Simulation summary

We ran hybrid DFT (HSE06) on MnCu2SnTe3Se in Cm, No. 8 (remark: doubtful) and found that its calculated band gap is 0.64 eV.
When BaMnGe in P4/nmm (-3% biaxial strain in the (100) plane, other dimensions held) is calculated with DFT (LDA), the calculated band gap is 0.00 eV.
We ran hybrid DFT (HSE06) on V2H in C222, No. 21 and found that its calculated band gap is 0.00 eV. As measured, VH0.5 (alloy) has a band gap of 0 eV (a metal, no gap).
We ran OFR2 on RhSn2 in I4/mcm, No. 140 and found that its calculated band gap is 0.00 eV. Measurements on RhSn2 (I4/mcm) find a band gap of 0 eV (C16, a metal, no gap).
When Ga2Te5 in I4/m, No. 87 is calculated with PBE0-1/3, the calculated band gap is 2.70 eV. Experiment gives Ga2Te5 (I4/m) a smallest direct gap of 1.36 eV (film, optical absorption corrected for scattering).
When Co2Al2Si in P-3m1, No. 164 (-1% [0001] uniaxial strain) is calculated with HISS, the calculated band gap is 0.00 eV.
We ran GW (G0W0 from HSE06) on Sc2InAlN4 in Pm, No. 6 (+0.5% (010) biaxial strain) and found that its calculated band gap is 3.10 eV.
When Cd2La2CuAgP4 in Cm, No. 8 (lattice fixed to that of Mg2La2CuAgP4) is calculated with DFT (r2SCAN), the calculated band gap is 0.60 eV.
When orthorhombic Cu2GeSe3 is calculated with HISS (remark: doubtful), the calculated band gap is 0.34 eV. As measured, it has a band gap of 0.8 eV (thermal gap).
We ran hybrid DFT (HSE06) on TiO3 in P6_322, No. 182 (lattice fixed to that of IrO3) and found that its calculated band gap is 0.00 eV.
When InGaO3 II (+0.8% (11-20) biaxial strain) is calculated with DFT (PBEsol), the calculated band gap is 1.42 eV. Experiment gives unstrained InGaO3 (β-Ga2O3 type, C2/m) a band gap of 3.3 eV (approximate).
We ran OFR2 on TaV5Rh2 in P-4m2, No. 115 and found that its calculated band gap is 0.00 eV.
We ran r2SCAN+rVV10 on HfZrS2Te2 in P-3m1, No. 164 (+1.5% (0001) biaxial strain) and found that its calculated band gap is 0.00 eV.
When Hf3CO2 in Immm, No. 71 (lattice fixed to that of Hf3CN2) is calculated with OFR2, the calculated band gap is 0.00 eV.
When Hf2V in P4/nmm is calculated with MS0, the calculated band gap is 0.00 eV.
We ran HSE12s on rutile-type ZrO2 (+2% (001) biaxial strain) and found that its calculated band gap is 5.39 eV. Experiment gives unstrained ZrO2 (phase not stated) a band gap of 5.8 eV.
When Be5Pt in F-43m, No. 216 is calculated with DFT (PBEsol), the calculated band gap is 0.16 eV.
When K2CuIrH6 in P-3m1, No. 164 ((0001) in-plane biaxial strain of +1%, no out-of-plane cell relaxation) is calculated with hybrid DFT (HSE06), the calculated band gap is 3.23 eV.
We ran HSE06+D3(BJ) on BiSbAlS4Cl in Cm, No. 8 (lattice fixed to that of BiSbAlS4Br) and found that its calculated band gap is 2.30 eV.
We ran rVV10 on SrCaI4 in P2/m (-2% biaxial strain in the (100) plane) and found that its calculated band gap is 3.23 eV.
When CsSnTe2S in P1, No. 1 is calculated with TASK, the calculated band gap is 1.36 eV.
We ran hybrid DFT (HSE06) on Ba2PCl in R-3m and found that its calculated band gap is 1.82 eV.
When TaNbGe2Si2 in C2/m is calculated with DFT (r2SCAN), the calculated band gap is 0.00 eV.
When CaBi2O6 in P-31m is calculated with DFT (LDA), the calculated band gap is 1.06 eV.
We ran PBEsol0 on Ag2AlBS4 in I-4, No. 82 ((001) in-plane biaxial strain of +1.5%, no out-of-plane cell relaxation) and found that its calculated band gap is 3.70 eV.
When Ca2CdIn in P4/mmm, No. 123 is calculated with HSEsol, the calculated band gap is 0.00 eV.
When Pd2Cu2Sn in I4mm, No. 107 is calculated with hybrid DFT (HSE06), the calculated band gap is 0.00 eV.
We ran hybrid DFT (HSE06) on GeSb in Fm-3m, No. 225 and found that its calculated band gap is 0.00 eV.
We ran RS-DDH+SOC on KTlCd2F4Cl2 in I4mm, No. 107 (pressurized to 1 GPa) and found that its calculated band gap is 4.80 eV.
We ran rev-vdW-DF2 on TiMoRu in P4/nmm, No. 129 and found that its calculated band gap is 0.00 eV.
We ran HSE06+D3(BJ) on Ta2Sn2S7Se in P3m1, No. 156 (+1.5% [11-20] uniaxial strain) and found that its calculated band gap is 0.00 eV.
When VAlC2 in P3m1, No. 156 is calculated with hybrid DFT (HSE06) (remark: doubtful: it relaxed to a cell whose proportions differ from the given one's by over 8%), the calculated band gap is 0.62 eV.